CeBN2 (P-1): theory against experiment

Volume: calculated: r2SCAN 12.26 Å³/atom | expt.: 12.31 Å³/atom (diffraction)